DFT results

We ran DFT-r2SCAN on Ti2GeN in P63/mmc and found that its bulk modulus is 180 GPa.
We ran DFT-r2SCAN on the (115) C₃Cr₄N surface in #42 (spin-unpolarized) and found that its surface energy is 3.78 J/m2.
When the (110) surface of CrIrTeO6 in P42nm is calculated with DFT-r2SCAN, the surface energy is 0.97 J/m2.
When PbS₂Sn in #160 (wavelength: 248) is calculated with DFT-HSE06, the refractive index at 248 nm on HSE06's bands is 1.93 and the birefringence at 248 nm on HSE06's bands is 0.105.
We ran DFT-HSE06 on BaMg₂N₂ in #164 and found that its calculated band gap is 1.98 eV.
We ran DFT-r2SCAN on BCu₂LaS₄ in #152 and found that its bulk modulus is 92 GPa.
We ran DFT-HSE06 on Li₈N₆O₂₀ in #14 and found that its calculated band gap is 1.53 eV.
When the (110) MnNbTe surface in #216 (spin-unpolarized) is calculated with r2SCAN+rVV10, the work function is 3.86 eV.
We ran DFT-HSE06 on AgRb₂Se₄V in #134 and found that its calculated band gap is 0.90 eV.
When Bi₂O₄Sr in #55 is calculated with r2SCAN+rVV10, the magnetic moment is 0.00 μB/atom.
We ran DFT-r2SCAN on HfPt₄TiZr₂ in #8 and found that its density is 13.48 g/cm³, its energy above competing phases is 21 meV/atom, its cohesive energy is 6.78 eV/atom and its states at Fermi level is 0.44 per eV per atom.
We ran DFT-r2SCAN on NbScSe₂ in #187 and found that its shear modulus is 72 GPa and its Young's modulus is 180 GPa.
We ran DFT-r2SCAN on C40 titanium disilicide in #180 and found that its London penetration depth without defects in r2SCAN, with any correction for spin-orbit coupling is 45 nm, its coherence length without defects in r2SCAN, with any correction for spin-orbit coupling is 4939 nm, its product of λ and the phonons' mean square energy in r2SCAN, with any correction for spin-orbit coupling is 394 meV² and its logarithmic mean energy of the phonons that couple in r2SCAN, with any correction for spin-orbit coupling is 31.4 meV.
When GeNa₂Sn₄Zn in #122 is calculated with DFT-r2SCAN, the calculated band gap is 0.63 eV.
We ran DFT-r2SCAN on O₄Rh₂Sr in #11 and found that its volume is 13.4 Å³/atom.
When CoFe₃U₂ in #166 is calculated with DFT-r2SCAN, the calculated band gap is 0.00 eV.
When 1T-TaSe2 in P-3m1 is calculated with vdW-DF-cx, the volume is 21.2 Å³/atom. In experiments on TaSe2 (P63/mmc), the volume is 21.67 Å³/atom (diffraction).
When pyrochlore scandium pyrosilicate in #227 is calculated with DFT-HSE06, the calculated least direct gap is 5.78 eV.
We ran DFT-HSE06 on GdO₆ScW in #33 and found that its formation energy is -3.07 eV/atom.
When Sc2Hf3N4 in P-3m1 is calculated with DFT-r2SCAN, the bulk modulus is 213 GPa.
When Ca3BeAl6O13 in R3m is calculated with DFT-r2SCAN, the formation energy is -3.16 eV/atom.
When F₆MoO₂Te in #8 is calculated with DFT-HSE06, the calculated least direct gap is 5.13 eV and the calculated band gap with spin-orbit coupling is 4.37 eV.
We ran r2SCAN+rVV10 on CaS₆Zr₃ in #12 and found that its spin polarisation of the current, negative for the minority spin is 0.00 %, its root-mean-square Fermi velocity is 5.26 10⁵ m/s, its lowest plasma frequency of any direction is 1.42 eV, its resistivity times mean free path is 21.8 10⁻¹⁶ Ω m², its resistivity times mean free path, along the best axis is 15.0 10⁻¹⁶ Ω m² and its resistivity times mean free path, along the worst axis is 123.5 10⁻¹⁶ Ω m².
We ran r2SCAN+rVV10 on Cs₄SiTe₄ in #218 and found that its density is 4.16 g/cm³, its energy above competing phases is -10 meV/atom and its cohesive energy is 3.04 eV/atom.